Computed values

[HSE06] MgF2 (I4/mmm): computed smallest direct band-gap energy Eg,dir = 8.73 eV, density ρ = 1.82 g/cc, energy relative to the most stable decomposition products = 110 meV/atom; vs lab value: MgF2 (P42/mnm): band gap = 12.4 eV (reflectance); MgF2 (sellaite, P42/mnm): density = 3.18 g/cm³
[r2SCANh] AlLa3O6 (Cmc2_1): net spin moment = 0.00 μB/atom
[an optimally tuned hybrid (PBE-based, with a spin-orbit correction)] B4O7Pb (Pmn2_1): computed smallest vertical gap minus fundamental gap at the optimally tuned hybrid level = 0.61 eV
[r2SCAN] Li2O2Zn (R-3m): density ρ = 3.27 g/cc, energy relative to the most stable decomposition products = 155 meV/atom, cohesion energy = 3.77 eV atom⁻¹
[GW (G0W0@r2SCAN)] BF4Li (Cmcm), start: r²SCAN: computed band gap = 14.57 eV
[r2SCAN+rVV10] terlinguaite (ClHg2O): net spin moment = 0.00 μB/atom
[r2SCAN] Cu2O5Sr3 (Immm): density ρ = 5.59 g/cc, energy relative to the most stable decomposition products = 0 meV/atom, cohesion energy = 4.90 eV atom⁻¹
[PBE] Dy2SiTe (R-3m): E_f = -1.10 eV atom⁻¹
[r2SCAN] ScIrGa (P-62m): modulus of rigidity (G) = 32.8 GPa, elastic modulus (E) = 92 GPa
[r2SCAN] TaW2Os (P42/mmc): net spin moment = 0.00 μB/atom
[r2SCAN+rVV10] ordered Cd0.5Zn0.5S (Pna2_1): computed band gap = 2.06 eV
[r2SCAN] spinel Mn2NiO4: maximum local magnetic moment = 3.83 μB, saturation magnetisation μ_0M_s = 0.96 T, magnitude of the spin polarization at the Fermi level = 100 %; vs lab value: saturation moment per atom = 0.25 μB (spinel)